Calculated properties

Ta6V7 in R-3m, (10-11) surface, 12.8 Å film | PBEsol | computed E_gap 0.0 eV
MgSnN2 (100) in Pna21, orthorhombic, 8.9 Å film | MS1 | computed E_gap 0.5 eV; vs measured: bulk MgSnN2 (alloy, Fm-3m): band gap 2.3 eV
ScSbSe3 in P21/m, monoclinic, sheet, 2 layers | HISS | computed E_gap 1.4 eV
Ta2Co3Cu3 (010) in Cm, monoclinic, 7.2 Å film | PBEsol | computed E_gap 0.0 eV
ScPdAuAg (100) in I-4m2, tetragonal, 8.0 Å film | HSE06 | computed E_gap 0.0 eV
In3Te (11-20) in R-3m, rhombohedral, 6.2 Å film | HSE06 | computed E_gap 0.0 eV
Tl5BiTe4 (110) in C2/m, monoclinic, 8.8 Å film | HSE06 | computed E_gap 1.5 eV
Y4Ga2O in I4/mmm | PBEsol | computed E_gap 0.0 eV
Pd2Ni3 in Pm | HISS | computed E_gap 0.0 eV
La4RhIn in C2/c, monoclinic | PBEsol | computed E_gap 0.0 eV
Nb4W3, (0001) film, about 13 Å thick ({111} on the underlying cubic axes) | PBEsol | computed E_gap 0.0 eV
Ba2ZnBi2 (100) in Cmc21, orthorhombic, 4.9 Å film | HSE06 | computed E_gap 1.4 eV